DFT results

Cu₂NaPSe₄ [I-42m]; r2SCAN meta-GGA; V/N 22.4 Å3/atom
Cd₂Y [P6/mmm]; GGA-PBEsol; V/N 23.4 Å3/atom; vs experimental value: Cd2Y (P-3m1): volume = 24.09 Å³/atom (diffraction)
MoSe3 [P6322]; PET-MAD-S 1.6 (machine-learned potential); V/N 22.4 Å3/atom
SrB₂C₂ [I4/mcm]; r2SCAN meta-GGA; V/N 11.9 Å3/atom
BiFe₂SbO₈ [Immm], +1.6% strain applied along the [100] axis; GGA-PBEsol; V/N 11.2 Å3/atom
Ir₂HfSc₂ [P-3m1]; GGA-PBEsol; V/N 19.3 Å3/atom
Ga₃In₃P₅As [P3m1]; GGA-PBEsol; V/N 23.1 Å3/atom
AgYS₂ [P-42₁m]; HSE12s; V/N 21.9 Å3/atom
AlMo₂Ti [F-43m]; DFT-LDA; V/N 14.9 Å3/atom
SnCaSe₃ [Pnma]; r2SCAN meta-GGA; V/N 26.0 Å3/atom
Hf2ZrTi3N6 [C2/m], +1.6% uniaxial strain along [100]; HSE06 hybrid DFT; V/N 10.6 Å3/atom
Pd₃Mg₂Sb [P-3m1]; r²SCAN+SOC; V/N 16.6 Å3/atom
Ag₂Ba₂SeTeF₂ [P4mm], (100) biaxial strain, ε = +1.5%; PET-MAD-S 1.6 (machine-learned potential); V/N 24.3 Å3/atom
LaCu2InO4 [P-3m1], +3% biaxial strain in the (0001) plane; OFR2; V/N 16.4 Å3/atom
W₂NbC [Cmcm]; HSE12s; V/N 13.2 Å3/atom
Na₃Cs₃As₂ [R-3m]; r²SCAN+SOC; V/N 40.8 Å3/atom